Computed values

[r2SCANh] BaCd(O2)2 in I4_1/a (remark: without LO-TO splitting): highest-frequency Γ mode without LO–TO splitting = 785 cm⁻¹
[r2SCAN] Gd2O3 in R-3c: maximum atomic magnetic moment μ_max = 6.85 μB, saturation magnetisation μ_0M_s = 0.00 T, ferromagnetic stabilization energy relative to the lowest competing magnetic order = -5 meV per magnetic atom
[r2SCAN+rVV10] Tl3InSe3 in P-1: shear modulus = 10 GPa, elastic modulus = 25 GPa
[r2SCAN] Ac2O3 in C2/m: magnetization M = 0.00 Bohr magnetons per atom
[r2SCAN+rVV10] In4WO5 in I4/m: calculated E_gap = 0.00 eV
[r2SCAN, Reuss's bound at 300 K] AlSbO4 in Pbcn: r2SCAN Reuss-averaged bulk modulus at 300 K = 229.1 GPa
[strained cells' stresses (r2SCAN+U)] Ra2CaWO6 in Fm-3m, temperature: 900, bands: hse06, carriers: electrons, doping: 19: longitudinal elastic stiffness given to AMSET = 213 GPa
[r2SCAN+rVV10] BeAl2Se4 in I-4: theoretical density = 4.07 g/cc, decomposition energy (negative if stable) = -5 meV/atom, cohesion energy = 4.16 eV atom⁻¹
[HSE06] RbMgAlP2 in P2/m: E_f = -0.74 eV atom⁻¹
[r2SCAN] Ti2NbMo3Ga2 in C2 (remark: the magnetic order is undecided): magnetization M = 0.10 Bohr magnetons per atom
[r2SCAN] TiMoRe2 in Fm-3m: width of the photon-energy interval showing hyperbolic behaviour = 0.00 eV, chroma = 2, L* value = 80, color coordinate a* = 1, b* value = 0.0, minimum ħω_p over polarizations = 3.93 eV
[r2SCAN] Li4Au2InSn in P4/mmm: calculated E_gap = 0.00 eV
[strained cells' levels (r2SCAN, without spin-orbit coupling)] HgZn3Sb8 in P2_1, temperature: 600, bands: hse06, carriers: electrons, doping: 19: electron DP constant = 1.8 eV
[r2SCAN, from the Fermi surface] Ni5Si3 in Amm2: mean intraband plasma frequency = 4.34 eV
[r2SCAN] MgZr3Tc8 in P3m1: volume = 16.8 A^3/atom
[r2SCAN+rVV10, from the Fermi surface] Au2Zn3 in Cmcm: mean intraband plasma frequency = 7.53 eV
[r2SCAN] AgBiS2 in C2/c: volume = 23.6 A^3/atom; vs experimental value: AgBiS2 (P-3m1): volume = 22.79 Å³/atom (diffraction)
[r2SCAN] HfTi2Nb6Mo in R-3m, (01-12) surface plane: workfunction = 3.63 eV
[ensemble Monte Carlo (on r2SCAN's valleys corrected by HSE06)] monoclinic Ga2S3, bands: hse06, direction: fastest, kelvin: 600, field: 100, length: 50: average electron velocity over the first 50 nm at 100 kV/cm and 600 K = 0.88 10⁷ cm/s, Monte Carlo electron mobility along the field at 600 K = 120 cm²/(V s)
[r2SCAN] YIr2O6 in P-31m: bulk modulus K = 165 GPa
[r2SCAN+rVV10] Sn2TeSe in P2_1, (121) surface plane: surface energy per unit area = 0.34 J/m^2
[r2SCAN+U, an upper bound] CrMo8O27 in Ama2: potential well depth ΔE of the polar state = 20.3 meV/atom, barrier height ΔE for switching the polarization from +P to −P = 20.3 meV/atom
[r2SCAN] BAsO3 in P212121: E_f = -1.86 eV atom⁻¹
[r2SCAN] ZnIn2SnN4 in Pmn2_1: E_f = -0.09 eV atom⁻¹